DFT results

Ta2NaKO6 in P4/mmm (+2.4% (110) biaxial strain, out-of-plane dimension fixed) was studied in SevenNet-0 (machine-learned potential), where its E(ε) − E(0) equals 19.61 meV/atom and its average in-plane normal stress (+ tensile, − compressive) equals 9.717 GPa.
Within PET-OMat-S (machine-learned potential), cubic TiSrO3 (biaxially strained by -0.8% in the (001) plane) is found to have a volume per atom of 12.1 Å3/atom. In experiments on unstrained TiSrO3 (Pm-3m), the volume is 11.85 Å³/atom (diffraction).
Within PET-OMAD-S (machine-learned potential), Pb2TeS in P4/mmm (+1.8% [110]/[001] shear strain) is found to have a lowest zone-centre optic mode frequency (negative when imaginary) of -77.35 cm-1.
Within LDA, Zr2SrBaO6 in Pmm2 (remark: doubtful) is found to have a hole effective mass mh* harmonically averaged over directions of 1.581 m₀.
Within PBE, beta-Sn3N4 (remark: doubtful: it includes the strain energy of another functional's geometry) is found to have an E_form of 0.33 eV/atom.
InScY6N8 in C2/m was studied in PBEsol, where its minimum first-shell coordination distance d_min of Sc equals 2.315 Å and its largest Sc–ligand distance in the first coordination shell equals 2.331 Å.
Within PBE, Ti3ZrO8 in P2/m is found to have an E_form of -3.08 eV/atom.
Within PBEsol, Mn3O4 in I41/amd (-1% biaxial strain in the (100) plane) (remark: not the ground state) is found to have a unit-cell parameter c of 9.266 Å, a calculated density of 4.969 g cm⁻³, a nearest-neighbor distance averaged over all atoms of 1.939 Å, a minimum first-shell coordination distance d_min of O of 1.927 Å, a largest O–ligand distance in the first coordination shell of 1.998 Å and a (100) out-of-plane strain of 0.686 %. As measured, unstrained Mn3O4 (hausmannite, I41/amd) has a density of 4.84 g/cm³ (given as specific gravity). As measured, unstrained Mn3O4 (tetragonal, I41/amd) has a = 5.75, c = 9.42 Å.